Crystal	Symmetry	Case	Method	Remark	Result	measured
CsCoS2	Immm	-2.4% uniaxial strain along [001]	PBEsol	-	volume 25.4 Å³ per atom	-
Hg₃ZnSeTe₃	No. 25	+1.6% (001) biaxial strain	GAM	-	energy relative to the unstrained cell 1.688 meV/atom; mean in-plane stress, positive in tension 0.526 GPa	-
Pt₅Zn	No. 123	-	LDA	-	density of states within about 0.2 eV of the Fermi level 1.281 states/eV per atom	-
In4Al3P7	R3m	-	HSE06	-	computed smallest direct gap 2.146 eV	-
ordered Zr₀.₅Ti₀.₅N	No. 166	-	PBEsol	-	formation energy -1.88 eV per atom	-
SnZn₄SSe₄	No. 160	-	PBEsol	without LO-TO splitting	highest zone-center phonon 287 cm⁻¹	-
CuCNS	P63mc	+1% biaxial strain in the (10-10) plane, other dimensions held	r2SCAN+D3(BJ)-ATM	-	computed smallest direct gap 2.649 eV	CuCNS (rhombohedral beta-CuCNS, R3m): smallest direct gap 3.84 eV (film, UV-vis absorption)
W₄SeS₃Te₄	No. 6	-	optB88-vdW	doubtful	electron effective mass 0.72 electron masses	-
L12 HfPt₃	-	-2.25% (001) biaxial strain	SevenNet-0 (machine-learned potential)	-	energy relative to the unstrained cell 12.88 meV/atom; mean in-plane stress, positive in tension -5.875 GPa	-
CuV₂O₄	No. 227	-	PBEsol	not the ground state	bulk modulus 170 GPa	-
HfTiS₂Se₂	No. 10	-	LDA	-	computed band gap 0.00 eV	-
AlSb	No. 216	-2% uniaxial deformation along [111]	HSE06	-	computed smallest direct gap 2.124 eV	unstrained AlSb (zincblende, F-43m): smallest direct gap 2.2 eV (300 K)
Bi2GeO5	Cmc21	-	PBEsol	-	static dielectric constant 31.5	-
SrHfV₂O₈	No. 12	-	rSCAN	-	electron effective mass 1.19 electron masses	-
CuNbAl₂	No. 123	-	PET-OMAD-S (machine-learned potential)	-	elastic constant C44 88.80 GPa; Poisson's ratio (Hill average) 0.241; longitudinal speed of sound in a polycrystal 6.368 km/s; transverse speed of sound in a polycrystal 3.717 km/s; elastic Debye temperature 501.7 K	-
ordered Sn₀.₂₅Si₀.₂₅Ge₀.₅	No. 25	-1.6% uniaxial deformation along [100]	PBEsol	-	energy relative to the unstrained cell 2.092 meV/atom; uniaxial stress, positive in tension -1.736 GPa	-
Rb₂LiRhBr₆	No. 164	-	r2SCAN	-	volume 30.3 Å³ per atom	-
Ca₂MgPAs	No. 36	-	PET-OMat-S (machine-learned potential)	without LO-TO splitting	highest zone-center phonon 334 cm⁻¹	-
MgAgAs-type ErPdSb	-	-	WC	-	magnetic moment 0.91 μB per atom	-
TiBC	P63/mmc	-	LDA	-	density of states within about 0.2 eV of the Fermi level 0.497 states/eV per atom	-
NbW₂C	No. 63	-	LDA	-	density of states within about 0.2 eV of the Fermi level 0.575 states/eV per atom	-
AlTe	No. 166	-	rev-vdW-DF2	-	computed smallest direct gap 1.400 eV	-
ScPdZnSn	F-43m	-	PET-MAD-S 1.6 (machine-learned potential)	-	volume 17.6 Å³ per atom	-
Cs₂TiSe₃	No. 63	+1% (010) biaxial strain	PBEsol	without LO-TO splitting	highest zone-center phonon 353 cm⁻¹	-
K₂TlAsF₆	No. 146	-	SevenNet-l3i5 (machine-learned potential)	doubtful: the cell is unstable against strain in DFT	elastic constant C11 -39.72 GPa; elastic constant C12 107.1 GPa; elastic constant C13 14.44 GPa; elastic constant C33 20.48 GPa; elastic constant C44 6.06 GPa	-
Hg₄Cd₃Se₂Te₅	No. 160	-	PBEsol	-	formation energy -0.27 eV per atom	-
Si₂GeAl	No. 8	fixed Si₂GeSn cell	HSE06	-	computed band gap 0.00 eV	-
NbReSSe₃	No. 156	-	LDA	-	density of states within about 0.2 eV of the Fermi level 0.750 states/eV per atom; largest spin moment on one atom 0.000 μB	-
Cs₃K₂AgSb₂	No. 166	-	OFR2	-	formation energy -0.48 eV per atom	-
LaPtSiN	No. 129	-	HISS	-	computed band gap 0.00 eV	-
Pb2CdSTe2	P-3m1	-	PET-OMat-S (machine-learned potential)	without LO-TO splitting	highest zone-center phonon 173 cm⁻¹	-
V3Pd6Zn2Cd	Cmmm	-	r2SCAN	-	density 9.925 g/cm³; mean distance to the nearest neighbour 2.677 Å; lattice constant a 3.893 Å; lattice constant b 11.77 Å; lattice constant c 7.557 Å; mean distance from Zn to its 12 nearest neighbours 2.749 Å	-